Calculated properties

DFT (PBEsol) gives orthorhombic MoAg (Cmmm) a unit cell dimension a of 3.403 Å, a b-axis length of 4.014 Å, a c-axis lattice parameter of 4.611 Å, a theoretical density of 10.75 g/cm^3, a mean nearest-neighbor separation of 2.631 Å and a d_min(Mo–first shell) of 2.631 Å.
PW91+U gives CsCrS2 (R-3m) a highest spin magnetic moment among all atomic sites of 3.033 Bohr magnetons.
DFT (PBE) gives an ultrathin sheet of ordered Mo₀.₅W₀.₅S₂ a computed lowest direct bandgap of 1.831 eV.
hybrid DFT (HSE06) gives tetragonal HfZrGeTiO₈ (I-4) a computed bandgap of 4.93 eV.
DFT (PBE) gives YInGa2O6 (Cm) (-1.2% uniaxial strain along [100]) an electron effective mass m* of 0.27 mₑ.
DFT (PBE) gives TaNb2CP2 (Cm) an E_form of -0.61 eV atom⁻¹.
revPBE predicts that hexagonal Na₂LiBiO₄ (P-6m2) (remark: without LO-TO splitting) has a highest-frequency Γ mode without LO–TO splitting of 495 cm^-1.
HSEsol predicts that orthorhombic Cs₂S₃ (Cmc2₁) has a computed bandgap of 2.40 eV.
PW91 predicts that hexagonal SrGa₂ (P6/mmm) has a volume of 26.4 Å^3/atom.
HSE06@PBE gives a sheet of SnBiSbTe4 (+2% biaxial strain in its plane) a computed lowest direct bandgap of 1.009 eV.
DFT-LDA gives tetragonal Ba₃Hf₂Te₇ (I4/mmm) a density of states within about 0.4 eV of the Fermi energy of 0.175 states/eV per atom.
HSE06@PBE gives paraelectric SnPSe₃ (P2₁/c) (lattice parameters set to SnPS₃ values) a computed lowest direct bandgap of 2.023 eV. In the lab, unstrained SnPSe3 (P21/c) shows a band gap of 1.73 eV (single crystal).
DFT (PBE) gives monoclinic InGaO₃ (Cm) (uniaxially strained by +1% along [010]) a volume of 12.8 Å^3/atom. When unstrained InGaO3 (P63/mmc) is measured, the volume is 11.42 Å³/atom (diffraction).
DFT (PBEsol) gives cubic AuIn₅S₈ (F-43m) (lattice parameters set to AgIn₅S₈ values) (remark: doubtful) a density of states within about 0.4 eV of the Fermi energy of 0.054 states/eV per atom.
LAK gives rhombohedral PbB₂SnO₆ (R-3) a volume of 12.3 Å^3/atom.
SevenNet-l3i5 (machine-learned potential) gives Hf2TiC3 (P-3m1) an E_form of -0.94 eV atom⁻¹.
PET-MAD-S 1.6 (machine-learned potential) gives TaVSi4 (P2) (+3% biaxial strain in the (001) plane) a volume of 14.0 Å^3/atom.
DFT-LDA predicts that monoclinic HfV₃C₄ (C2/m) (remark: doubtful: it includes the strain energy of another functional's geometry) has an E_form of -0.60 eV atom⁻¹.
DFT (PBE) gives tetragonal PtNiSi₂ (P4mm) a density of states within about 0.2 eV of the Fermi energy of 0.244 states/eV per atom and a mean Fermi speed of 5.811 10⁵ m/s.
DFT (PBEsol) predicts that Fe3PtNi4 (P4/mmm) (-0.5% uniaxial strain along [001]) has an average transverse strain of 0.198 %.
DFT (PBEsol) predicts that cubic CdTe (Fm-3m) (lattice parameters set to MnTe values) has a bulk modulus B0 of 143 GPa. Experiment gives unstrained CdTe (phase not stated) a bulk modulus of 42.4 GPa (298 K, adiabatic, from measured elastic constants).
MACE-MPA-0 (machine-learned potential) predicts that TaWRu2 (Pmmm) has an E_form of -0.07 eV atom⁻¹.
DFT-LDA gives an ultrathin sheet of ordered In₀.₅Ga₀.₅Se a computed bandgap of 1.62 eV.
DFT (PBEsol) predicts that Co4AlGe3 (R3) has a net magnetic moment μ of 0.12 μB/atom.